r²SCAN+D3(BJ) run on AlGa2BAs4 [#156], -1.5% axial strain in the [1-100] direction finished: energy difference ΔE with respect to the unstrained lattice = 1.927 meV per atom, σ (uniaxial, tension positive) = -2.044 GPa
GGA-PBEsol run on magnesium dicarbide [#15] (remark: without LO-TO splitting) finished: top zone-centre optical mode = 1901 1/cm
GGA-PBEsol run on HgCu4Zr4Ge [#65], biaxial ε_∥ = -0.5%, (010) plane finished: distance from Zr to its farthest first-shell neighbor = 3.258 Å, out-of-plane strain normal to (010) = 0.457 %
GGA-PBE run on Be3HgS3Se [#156] finished: bulk elastic modulus = 72 GPa
PET-OMAD-S (machine-learned potential) run on AuAg4 [R-3m] finished: Hill shear modulus = 39.05 GPa, isotropic Young's modulus in the Voigt–Reuss–Hill (VRH) scheme = 106.0 GPa, c11 = 184.1 GPa, c12 = 100.1 GPa, c13 = 87.05 GPa, c33 = 193.5 GPa
PET-MAD-S 1.6+D3(BJ) (machine-learned potential) run on ordered In0.5Ga0.5Se [#186] (remark: without LO-TO splitting) finished: top zone-centre optical mode = 269 1/cm
MACE-MPA-0 (machine-learned potential) run on Fe3PtPd [P4mm] finished: volume per atom = 14 Å³ per atom
LDA run on NbTaO5 [#26] (remark: doubtful: it includes the strain energy of another functional's geometry) finished: E_f = -3.0 eV atom⁻¹
PBE+D3(BJ) run on ZrSnAs2I2 [P2/m], +3% biaxial strain in the (100) plane finished: distance from Zr to its farthest first-shell neighbor = 2.925 Å, out-of-plane strain normal to (100) = -3.984 %
GGA-PBE run on nickelous oxide, ultrathin sheet, isotropic in-plane strain of -1.5% finished: density of electronic states g(E) within roughly 0.2 eV on either side of the Fermi level = 0.707 states/eV per atom, spin polarization P close to the Fermi level = -33.22 %, max. atomic spin moment m_s = 0.814 Bohr magnetons
GW (G0W0 from PBE) run on AlIn2P2As [#156] finished: calculated minimum direct energy gap = 1.369 eV
GGA-PBE run on ZrGe2N4 [#160], +3% axial strain in the [0001] direction finished: average electron effective mass = 0.13 m_e
PET-MAD-S 1.6 (machine-learned potential) run on SnAs2S2Te2 [#119] (remark: without LO-TO splitting) finished: top zone-centre optical mode = 240 1/cm
rev-vdW-DF2 run on SnZnO2 [Imma] finished: cell length a = 5.488 Å, b lattice parameter = 5.570 Å, length of lattice vector c = 9.035 Å, crystal density = 5.197 g/cm³, avg. NN distance r_NN = 2.073 Å
GGA-PBEsol run on Zr2PbBaO6 [#38] finished: average electron effective mass = 0.61 m_e
GGA-PBE run on Ru3PdGeSi3 [#6] (remark: doubtful: it includes the strain energy of another functional's geometry) finished: E_f = -0.5 eV atom⁻¹
PBE+D3(BJ) run on InGa3S4 [P3m1] finished: directional harmonic mean hole mass ⟨1/m_h*⟩⁻¹ = 0.364 m_e, Hill shear modulus = 20.55 GPa, isotropic Young's modulus in the Voigt–Reuss–Hill (VRH) scheme = 51.21 GPa, c11 = 99.64 GPa, c12 = 28.86 GPa
GGA-PBEsol run on Mo2TiB6 [#166] finished: volume per atom = 9 Å³ per atom
mBJ run on Zn2In3AlO8 [R-3m] finished: calculated energy band gap = 3.7 eV
GW (G0W0 from PBE) run on Ca2ZrSnO6 [P4/mmm] finished: calculated minimum direct energy gap = 4.474 eV
HSE06@PBE run on CsI [Pm-3m], on the lattice of CsBr finished: calculated energy band gap = 4.9 eV; vs lab value: CsI (Pm-3m): band gap 6.14 eV (at 9 K, by three-photon spectroscopy, on a single crystal)
GGA-PBEsol run on zinc indate [#139], same cell size and shape as ZnLa2O4 finished: avg. NN distance r_NN = 2.031 Å, d_avg (In site to first-shell neighbours) = 2.095 Å
vdW-DF2 run on Ti2ZrBa3O9 [#99] (remark: doubtful) finished: directional harmonic mean hole mass ⟨1/m_h*⟩⁻¹ = 1.299 m_e
BLYP run on gallium monophosphide [#186], same cell size and shape as InP finished: bulk elastic modulus = 14 GPa; vs lab value: unstrained GaP (F-43m): bulk modulus 88.3 GPa
PET-MAD-S 1.6+D3(BJ) (machine-learned potential) run on GeSSe [P3m1] finished: c44 = 8.83 GPa, Hill-averaged Poisson ratio = 0.290
GGA-PBE run on Cu2NiCo [#44], +1.5% axial strain in the [001] direction finished: density of electronic states g(E) within roughly 0.2 eV on either side of the Fermi level = 1.004 states/eV per atom, Fermi velocity averaged over the Fermi surface = 2.583 10⁵ m/s, spin polarization P close to the Fermi level = -64.62 %, max. atomic spin moment m_s = 1.584 Bohr magnetons
GGA-PBE run on Ag2Ba2CS [#187] (remark: doubtful: it includes the strain energy of another functional's geometry) finished: E_f = -0.1 eV atom⁻¹
PBE+D3(BJ) run on trigonal elemental selenium [#154], biaxial ε_∥ = +0.8%, (0001) plane finished: lowest zone-centre optic mode frequency (negative when imaginary) = 123.4 1/cm
PET-OMat-S (machine-learned potential) run on PbCd3Se4 [#221] finished: E_f = -0.5 eV atom⁻¹
LAK run on rock-salt tantalum(IV) carbide [#225], -0.75% axial strain in the [111] direction finished: calculated energy band gap = 0.0 eV
SevenNet-0 (machine-learned potential) run on In2S2Te [#109] finished: bulk elastic modulus = 14 GPa
GGA-PBEsol run on PbMgSSe [#160] finished: lowest zone-centre optic mode frequency (negative when imaginary) = 78.91 1/cm